DFT results

PET-OMAD-S (machine-learned potential) run on Al₆PN₅ (P31m, trigonal) finished: ΔE_f = -1.22 eV atom⁻¹
PBE run on TaNbN₂ (P6̄m2, hexagonal) finished: ΔE_f = -1.08 eV atom⁻¹
r2SCAN run on sodium disulfide (Fm3̄m, cubic) (remark: doubtful: it includes the strain energy of another functional's geometry) finished: ΔE_f = -0.42 eV atom⁻¹; vs experiment: Na2S2 (P-62m): formation enthalpy = -94.9 kcal/mol (298 K)
WC run on SiGe (I4̄m2, tetragonal) finished: ΔE_f = 0.25 eV atom⁻¹
vdW-DF-cx run on 2H-tungsten disulfide finished: ΔE_f = -1.03 eV atom⁻¹; vs experiment: formation enthalpy = -259.41 kJ/mol (298 K)
PET-MAD-S 1.6 (machine-learned potential) run on WNbC2 (Pmm2) finished: ΔE_f = -0.32 eV atom⁻¹
PBEsol run on Cu₃Pt (Fm3̄m, cubic) finished: ΔE_f = -0.07 eV atom⁻¹; vs experiment: Cu3Pt (Pm-3m): formation enthalpy = -43.2 kJ/mol
PBE+D3(BJ) run on silver indium oxide (P4/mmm, tetragonal) finished: ΔE_f = -0.52 eV atom⁻¹
PBEsol run on AlTaP₂Cl₂ (P2/m, monoclinic) finished: ΔE_f = -0.42 eV atom⁻¹
LDA run on Sr2TaSnO6 (P4/mmm) finished: ΔE_f = -2.89 eV atom⁻¹
rev-vdW-DF2 run on WMoBi2I2 (P-6m2) finished: ΔE_f = 0.45 eV atom⁻¹
PBE+U run on MnAl2F9 (Cmcm) finished: ΔE_f = -3.48 eV atom⁻¹
PBE run on Ag₃Cu₃Sn₂ (Pm, monoclinic) finished: ΔE_f = 0.04 eV atom⁻¹
PBE run on Pt3Ni3GeSi2 (P-6) finished: ΔE_f = -0.55 eV atom⁻¹
PET-OMat-S (machine-learned potential) run on In₃GaAs₃Bi (Amm2, orthorhombic) finished: ΔE_f = -0.11 eV atom⁻¹
PBEsol run on Ga4I7 (R-3m) finished: ΔE_f = -0.51 eV atom⁻¹